DFT (LDA) gives a neutral In antisite on the Al site (site 2 of 2) in InGaAl2O6 (space group #8) (30-atom host supercell) a mean outward shift of the defect site's first shell of neighbours of 0.176 Å and a largest shift of a host atom of 0.317 Å.

DFT (r2SCAN) gives a neutral Sn antisite on the Si site (next to 1 Ge and 3 Sn) in ordered Sn0.25Ge0.375Si0.375 (space group #6) (32-atom host supercell) a density of states within about 0.4 eV of the Fermi level of 0.076 states/eV per atom.

DFT (PBEsol) predicts that an As-for-Si substitution in A15 Cr3Si (12.5% As-doped) has a density of states within about 0.4 eV of the Fermi level of 0.694 states/eV per atom.

PBE+D3 gives a sheet of BiSbSeTe2 (space group #12) (thickness of 2 layers) a cleavage energy of 0.36 J/m².

DFT (LDA) gives Zr2CN (space group #12) a mean distance from Zr to its 6 nearest neighbours of 2.296 Å.

DFT (LDA) gives the (100) surface of PbSi2Ge3 (space group #119) (4.1 Å slab) (remark: doubtful: it includes the strain energy of another functional's geometry) a surface energy of 0.82 J/m².

PET-OMat-S (machine-learned potential) gives the (111) surface of L12 LiAl3 (14.0 Å slab) a surface energy of 0.73 J/m².

DFT (r2SCAN) predicts that a neutral Ge vacancy defect in zinc-blende Si0.5Ge0.5 (54-atom host supercell) (remark: doubtful) has a net spin moment of the cell of 0.248 μB and a largest spin moment on one atom of 0.018 μB.

DFT (r2SCAN) predicts that In2Ga3AsN4 (space group #1) has a hole mass (harmonic mean over directions) of 0.170 m_e and an energy of mixing from In2Ga3As5 and In2Ga3N5 in the C2 structure of 126.5 meV/atom.

PET-OMat-S (machine-learned potential) gives a neutral Ga vacancy defect (site 2 of 5) in Ga5AlAs6 (space group #156) (36-atom supercell, elemental reference states) a formation energy of 3.12 eV.

WC gives the (100) surface of BaFe2PAs (space group #107) (7.7 Å slab) (remark: doubtful: it includes the strain energy of another functional's geometry) a surface energy of 1.68 J/m².

BLYP predicts that the (100) surface of GaBi (space group #129) (11.7 Å slab) has a density of states within about 0.2 eV of the Fermi level of 0.484 states/eV per atom.

DFT (PBEsol) gives wurtzite ZnTe (remark: doubtful: it includes the strain energy of another functional's geometry) a formation energy of -0.39 eV per atom. When ZnTe (F-43m) is measured, the formation enthalpy is -119.2 kJ/mol, or -0.6177 eV/atom (experimental value from handbooks).

HSE06@PBE gives the (11-20) surface of In3P2As (space group #156) (4.2 Å slab) a calculated band gap of 2.30 eV.

DFT (r2SCAN) gives the (110) surface of Heusler TiAlRu2 (space group #225) (4.3 Å slab) (remark: doubtful: it includes the strain energy of another functional's geometry) a surface energy of 2.56 J/m².

DFT (PBEsol) gives the (110) surface of InCo (space group #221) (4.3 Å slab) a mean distance to the nearest neighbour of 2.632 Å, a distance between the film's outermost nuclei of 2.821 Å and a shortest distance between two atoms of 2.625 Å.